At the RS-DDH level, the P_As⁰ defect (site 3 of 3) in trigonal Al6P2As3Sb (P3m1) (48-atom host supercell) shows a theoretical maximum bandgap in the neighbourhood of the Fermi energy of 1.132 eV and a theoretical energy gap between occupied and unoccupied states of 1.132 eV.
When undoped Bi2Se3 (tetradymite, R-3m) is measured, the band gap is 0.27 eV (298 K). At the r2SCAN+rVV10 level, V substituting for Bi in rhombohedral Bi2Se3 (R-3m) (1 in 14) (remark: doubtful: the run may have ended in a false, metastable or unconverged electronic or spin state) shows a theoretical maximum bandgap in the neighbourhood of the Fermi energy of 0.471 eV and a theoretical energy gap between occupied and unoccupied states of 0.000 eV.
According to hybrid DFT (HSE06), the Ga_Zn defect (site 1 of 3) in monoclinic Sn3Zn3Cu6S8Se4 (Cm) (substituted fraction x = 1/6) has a theoretical maximum bandgap in the neighbourhood of the Fermi energy of 0.703 eV and a theoretical energy gap between occupied and unoccupied states of 0.000 eV.
According to hybrid DFT (HSE06), Se substituting for P (site 3 of 6) in In3Ga4P6As (Imm2) (1 in 12) has a theoretical maximum bandgap in the neighbourhood of the Fermi energy of 1.278 eV and a theoretical energy gap between occupied and unoccupied states of 0.000 eV.
As measured, undoped Si3N4 (cubic spinel, Fd-3m) has a band gap of 4.8 eV (powder, soft X-ray absorption and emission spectroscopy). At the GFN1-xTB (tight binding) level, Pd substituting for Si (6-fold site) in γ-Si3N4 (Fd-3m) (4.17% Pd) shows a theoretical maximum bandgap in the neighbourhood of the Fermi energy of 2.206 eV and a theoretical energy gap between occupied and unoccupied states of 2.206 eV.
At the hybrid DFT (HSE06) level, the Ti_Al defect in 3R-AlCuO2 (substituted fraction x = 1/16) (remark: doubtful) shows a theoretical maximum bandgap in the neighbourhood of the Fermi energy of 2.304 eV.
According to LC-ωPBE, rhombohedral Ga2NP (R3m) has a theoretical maximum bandgap in the neighbourhood of the Fermi energy of 4.502 eV and a theoretical energy gap between occupied and unoccupied states of 4.502 eV.
According to mBEEF, S substituting for O (site 2 of 4) in Sc3AlO6 (Cmc21) (4.17% S) has a theoretical maximum bandgap in the neighbourhood of the Fermi energy of 4.444 eV and a theoretical energy gap between occupied and unoccupied states of 4.444 eV.
At the HSE06+D3(BJ) level, HfTi4S10 (P-3m1) shows a theoretical maximum bandgap in the neighbourhood of the Fermi energy of 0.804 eV and a theoretical energy gap between occupied and unoccupied states of 0.804 eV.
According to HSEsol, a neutral S vacancy (site 1 of 2) in a sheet of Sb2SSeTe (20-atom cell) has a theoretical maximum bandgap in the neighbourhood of the Fermi energy of 0.782 eV and a theoretical energy gap between occupied and unoccupied states of 0.233 eV.
Experiment gives undoped In2O3 (corundum (α), R-3c) an optical gap of 3.7 eV. According to hybrid DFT (HSE06), the Li_In defect in corundum-type In2O3 (25% Li substitution) has a theoretical maximum bandgap in the neighbourhood of the Fermi energy of 1.453 eV, a theoretical energy gap between occupied and unoccupied states of 1.450 eV, a M_tot per cell of 2 μB and a largest local spin magnetic moment μ_spin of 0.641 μB.
According to hybrid DFT (HSE06), the Te_Po defect in tetragonal CoK5PoO2 (P4/mmm) (substituted fraction x = 1/4) has a theoretical maximum bandgap in the neighbourhood of the Fermi energy of 1.965 eV, a theoretical energy gap between occupied and unoccupied states of 1.965 eV, a M_tot per cell of 8 μB and a largest local spin magnetic moment μ_spin of 1.919 μB.
At the hybrid DFT (HSE06) level, the Sb_Si defect in langasite-type Ba3Ga3Si2NbO14 (substituted fraction x = 1/4) shows a theoretical maximum bandgap in the neighbourhood of the Fermi energy of 3.061 eV, a theoretical energy gap between occupied and unoccupied states of 1.471 eV, a M_tot per cell of 1 μB and a largest local spin magnetic moment μ_spin of 0.267 μB.
According to r2SCAN+D3(BJ), tetragonal Ga2AuAgSe4 (I-4) has a theoretical maximum bandgap in the neighbourhood of the Fermi energy of 0.286 eV and a theoretical energy gap between occupied and unoccupied states of 0.286 eV.
At the TASK level, the V_Se⁰ defect in triclinic CsHSe (P-1) (36-atom host supercell) shows a theoretical maximum bandgap in the neighbourhood of the Fermi energy of 4.248 eV and a theoretical energy gap between occupied and unoccupied states of 4.248 eV.
According to hybrid DFT (HSE06), the Ba_U⁰ defect in monoclinic UCaBa2O6 (P21/c) (40-atom host supercell) has a theoretical maximum bandgap in the neighbourhood of the Fermi energy of 1.419 eV, a theoretical energy gap between occupied and unoccupied states of 0.786 eV, a M_tot per cell of 4 μB and a largest local spin magnetic moment μ_spin of 0.583 μB.
According to r2SCAN+D3(BJ), the V_O⁰ defect (4-fold site) in orthorhombic ZnSiO3 (Pnma) (40-atom host supercell) has a theoretical maximum bandgap in the neighbourhood of the Fermi energy of 3.039 eV and a theoretical energy gap between occupied and unoccupied states of 3.039 eV.
According to DFT-PBEsol, the Al_N defect in cubic CuBC4N4 (P-43m) (substituted fraction x = 1/16) (remark: doubtful) has a theoretical maximum bandgap in the neighbourhood of the Fermi energy of 1.593 eV.
At the AM05 level, the Co_Ag defect in orthorhombic AgScBaS2Se (Cmcm) (substituted fraction x = 1/6) (remark: doubtful) shows a theoretical maximum bandgap in the neighbourhood of the Fermi energy of 0.310 eV.
At the hybrid DFT (HSE06) level, the V_O⁰ defect (site 1 of 4) in monoclinic ordered Mg0.125Zn0.875O (C2) (32-atom host supercell) shows a theoretical maximum bandgap in the neighbourhood of the Fermi energy of 2.802 eV and a theoretical energy gap between occupied and unoccupied states of 2.802 eV.
When undoped VScO4 (I41/amd) is measured, the optical gap is 3.49 eV (77 K, lowest band of the luminescence excitation spectrum). According to hybrid DFT (HSE06), the Al_V defect in scheelite-type VScO4 (I41/a) (substituted fraction x = 1/8) has a theoretical maximum bandgap in the neighbourhood of the Fermi energy of 2.632 eV, a theoretical energy gap between occupied and unoccupied states of 0.000 eV, a M_tot per cell of 2 μB and a largest local spin magnetic moment μ_spin of 0.377 μB.
At the DD-r2SCANH level, the Sr_La defect in rhombohedral AlBi2LaO6 (R3) (substituted fraction x = 1/4) shows a theoretical maximum bandgap in the neighbourhood of the Fermi energy of 2.340 eV, a theoretical energy gap between occupied and unoccupied states of 1.548 eV, a M_tot per cell of 1 μB and a largest local spin magnetic moment μ_spin of 0.156 μB.
At the LC-ωPBE level, the In_B defect in rhombohedral SrB2PtO6 (R-3) (substituted fraction x = 1/8) shows a theoretical maximum bandgap in the neighbourhood of the Fermi energy of 9.466 eV and a theoretical energy gap between occupied and unoccupied states of 9.466 eV.
At the TASK level, the Hg_Cd defect in monoclinic ordered CdSiP0.5As1.5 (C2) (substituted fraction x = 1/8) shows a theoretical maximum bandgap in the neighbourhood of the Fermi energy of 1.767 eV and a theoretical energy gap between occupied and unoccupied states of 1.767 eV.
According to sX-LDA, an ultrathin sheet of HfS2Br2 has a theoretical maximum bandgap in the neighbourhood of the Fermi energy of 2.216 eV and a theoretical energy gap between occupied and unoccupied states of 2.216 eV.
According to DD-PBE0, Y2Sc2GaN5 (R3m) has a theoretical maximum bandgap in the neighbourhood of the Fermi energy of 1.047 eV and a theoretical energy gap between occupied and unoccupied states of 1.047 eV.
At the GW (G0W0 from r2SCAN) level, a neutral Se-on-Ge antisite in SnGeS2Se2 (P3m1) (24-atom cell) shows a theoretical maximum bandgap in the neighbourhood of the Fermi energy of 0.971 eV and a theoretical energy gap between occupied and unoccupied states of 0.971 eV.
As measured, undoped SnZnCu2Se4 (tetragonal, I-4) has a band gap of 1.0 eV. According to hybrid DFT (HSE06), the Co_Cu defect in stannite SnZnCu2Se4 (substituted fraction x = 1/8) (remark: doubtful: the moment doesn't fit the electron count, so bands are partly filled on this k-mesh) has a theoretical maximum bandgap in the neighbourhood of the Fermi energy of 0.508 eV, a theoretical energy gap between occupied and unoccupied states of 0.000 eV, a M_tot per cell of 2.75 μB and a largest local spin magnetic moment μ_spin of 2.521 μB.
According to hybrid DFT (HSE06), the V_Y⁰ defect (site 1 of 2) in monoclinic ordered YSc0.5In0.5N2 (C2/m) (32-atom host supercell) has a theoretical maximum bandgap in the neighbourhood of the Fermi energy of 1.709 eV, a theoretical energy gap between occupied and unoccupied states of 0.000 eV, a M_tot per cell of 3 μB and a largest local spin magnetic moment μ_spin of 0.448 μB.
According to DSH, Zr substituting for W in ZnWO4 (P2/c) (1 in 8) has a theoretical maximum bandgap in the neighbourhood of the Fermi energy of 2.818 eV, a theoretical energy gap between occupied and unoccupied states of 2.005 eV, a M_tot per cell of 2 μB and a largest local spin magnetic moment μ_spin of 0.798 μB.
According to r2SCAN+D3(BJ)-ATM, monoclinic ThBaP2O8 (C2/c) has a theoretical maximum bandgap in the neighbourhood of the Fermi energy of 5.860 eV and a theoretical energy gap between occupied and unoccupied states of 5.860 eV.
In the lab, undoped BaZrO3 (cubic perovskite, Pm-3m) shows a band gap of 5.3 eV. At the DD-RSH-CAM level, Hf substituting for Ba in cubic BaZrO3 (Pm-3m) (1 in 8) (remark: doubtful: the moment doesn't fit the electron count, so bands are partly filled on this k-mesh) shows a theoretical maximum bandgap in the neighbourhood of the Fermi energy of 4.519 eV, a theoretical energy gap between occupied and unoccupied states of 0.000 eV, a M_tot per cell of 1 μB and a largest local spin magnetic moment μ_spin of 0.304 μB.